First-principles data

Within hybrid DFT (HSE06), ordered Mg₁.₅Zn₀.₅GaPN₄ [P1, #1] is found to have a unit-cell parameter a of 5.080 angstrom, a lattice constant b of 5.597 angstrom, a cell parameter along the c axis of 6.115 angstrom, a crystallographic density D_x of 4.314 g/cm^3 and a mean NN distance of 1.777 angstrom.

As measured, MgTe2O5 (Pbcn) has a volume of 14.44 Å³/atom (295 K, diffraction). MgTe₂O₅ [C2/c, #15] was studied in MS1, where its volume equals 14.4 Å³/atom.

FeIn₄ [Im-3m, #229] was studied in hybrid DFT (HSE06), where its volume equals 22.6 Å³/atom.

Sc2Hf2Pd9Pt3 [Cm] was studied in r²SCAN-L (remark: doubtful: it includes the strain energy of another functional's geometry), where its energy relative to the I4/mmm ordering equals 1.621 meV atom⁻¹.

Measurements on unstrained CrSi2 (P6222) find a smallest direct gap of 0.67 eV (optical absorption). Within DFT-LDA, hexagonal CrSi₂ (uniaxial ε_[11-20] = +2%, ε_⊥ = 0) is found to have a calculated direct gap E_g,dir of 0.460 eV.

Within DFT (PBEsol), LaHg2Cd [Fm-3m] is found to have a crystallographic density D_x of 11.17 g/cm^3, a mean NN distance of 3.159 angstrom, a unit-cell parameter a of 7.294 angstrom and an average of the 8 shortest interatomic distances from the Cd site of 3.159 angstrom.

Be₄RuGe [F-43m, #216] was studied in hybrid DFT (HSE06), where its calculated bandgap energy equals 0.00 eV.

Ir₈Ni₃ [C2/m, #12] (at 7.5 GPa) was studied in DFT (PBEsol), where its electronic DOS in a window of about ±0.4 eV centered on the Fermi energy equals 1.141 states/eV per atom.